yttrium hypocarbide electride (R$\bar{3}$m) was studied in r2SCAN (remark: without LO-TO splitting), where its top zone-centre optical mode equals 401 cm⁻¹.
Within PBEsol+D3(BJ), I$_{8}$BrCl$_{3}$ (P1) (remark: doubtful: it includes the strain energy of another functional's geometry) is found to have an alloy formation enthalpy from the P1 parent compounds I$_{2}$Br and I$_{2}$Cl of 4.333 meV per atom.
the Ti-Mo compound TiMo$_{3}$ (P4/nmm) was studied in PBEsol, where its bulk resistivity at room temperature equals 7.7 μΩ·cm.
Within HSE06, ordered Cs$_{0.25}$K$_{0.25}$Li$_{0.5}$Cl (Cmmm) is found to have an atomic volume of 30.1 A^3/atom.
Within PBE0, In$_{4}$Ga$_{3}$P$_{3}$As$_{4}$ (R3m) is found to have a calculated smallest valence-to-conduction band gap at the same k-point of 1.304 eV.
the W-Ru-Ni compound WRu$_{2}$Ni (P4/mmm) (-1% uniaxial strain along [001]) was studied in r2SCAN, where its mean transverse strain ε$_{trans}$ equals 0.394 %.
the cesium lead fluoride CsPb$_{2}$F$_{5}$ (I4/mmm) was studied in PBEsol, where its ΔE$_{f}$ equals -2.41 eV/atom.
Within HSE06, Sc$_{6}$As$_{3}$TeSe$_{2}$ (C2/m) is found to have a density of states within about 0.4 eV of the Fermi energy of 0.349 states/eV per atom and a frequency of the highest optical mode at Γ in the computed cell of 282.2 cm⁻¹.
Within r2SCAN, the scandium aluminum nitride Sc$_{6}$AlN$_{7}$ (Immm) (remark: without LO-TO splitting) is found to have a top zone-centre optical mode of 715 cm⁻¹.
B4 magnesium selenide (-1.2% biaxial strain in the (10-10) plane) was studied in SOGGA11, where its calculated energy gap equals 3.03 eV. Experimentally, unstrained MgSe (zinc blende, F-43m) has a band gap of 4.05 eV (300 K).
Pb$_{2}$TeCl$_{2}$ (R$\bar{3}$m) was studied in DD-RSH-CAM, where its calculated energy gap equals 2.65 eV.
ordered Ga$_{0.5}$Al$_{0.5}$As (Pmc2$_{1}$) was studied in r2SCAN, where its lattice parameter a equals 4.004 Å, its cell length b equals 6.922 Å, its lattice constant c equals 6.589 Å, its density equals 4.483 g/cm^3 and its average nearest-neighbor distance ⟨d$_{NN}$⟩ equals 2.453 Å.
Within PBEsol, KMgAsCl$_{6}$ (P312) (on the lattice of KMgSbCl6) (remark: without LO-TO splitting) is found to have a top zone-centre optical mode of 292 cm⁻¹.
Ag2InGaSe4 (I-4) was studied in WC, where its calculated energy gap equals 0.00 eV. Experiment gives AgGa0.5In0.5Se2 (alloy, I-42d) a band gap of 1.4 eV (optical transmission edge).
the Fe-Pt-Zn compound FePt$_{2}$Zn (P4/mmm) was studied in SOGGA, where its magnetic moment per atom equals 0.85 μB/atom.
the rubidium sodium hydride RbNa$_{2}$H$_{3}$ (Immm) was studied in r2SCAN, where its m$_{e}$* equals 0.68 m₀.
the francium cadmium chloride FrCdCl$_{3}$ (Pm$\bar{3}$m) (+0.75% shear strain between [110] and [001]) was studied in PBEsol+D3(BJ)+SOC, where its calculated smallest valence-to-conduction band gap at the same k-point equals 2.068 eV.
Within r2SCAN, Ra4Sr2Se3S3 (C2) (remark: doubtful) is found to have a directionally averaged hole effective mass (harmonic mean) of 0.589 m₀.
tantalum disulphide (R$\bar{3}$m) was studied in LDA, where its density of states within about 0.2 eV of the Fermi energy equals 0.475 states/eV per atom and its average electron speed at the Fermi level equals 5.455 10⁵ m/s.
the cobalt nickel silicide CoNiSi$_{2}$ (Pmc2$_{1}$) was studied in HSE06, where its atomic volume equals 11.6 A^3/atom.
Within PET-OMat-S (machine-learned potential), the V-Mo-Ir-Cu compound VMoIrCu (Pmmm) is found to have an incompressibility of 225 GPa.
Within HSE06, the silver copper iodide AgCu$_{2}$I$_{4}$ (P$\bar{4}$2m) (-1.2% biaxial strain in the (001) plane) (remark: doubtful: the k-mesh, or the interpolation on it, may be too coarse) is found to have a density of states within about 0.2 eV of the Fermi energy of 0.706 states/eV per atom.
Within r²SCAN+rVV10+SOC, the aluminum platinum gallium silicide Al$_{4}$Pt$_{2}$GaSi (P$\bar{6}$m2) is found to have a ΔE$_{f}$ of -0.32 eV/atom.
Cu$_{2}$CdSnTe$_{3}$S (Cm) was studied in PET-OMat-S (machine-learned potential), where its ΔE$_{f}$ equals -0.26 eV/atom.